According to PBEsol, In₂Ga₃AsSb₄ (No. 160) has a calculated electronic band gap of 0.00 eV. According to HSE06+D3, a sheet of ZrSe2 (P-6m2) (3 layers) has a calculated electronic band gap of 0.56 eV. As measured, ZrSe2 (P-3m1) has a band gap of 1.1 eV (film, doped, 1 layer, 300 K, ARPES). According to HISS, the (010) surface of Ga2Al3As4Sb (Imm2) (4.1 Å film) has a calculated electronic band gap of 2.14 eV. According to HSE06, K2TeSe3 (P21/c) has a calculated electronic band gap of 2.73 eV.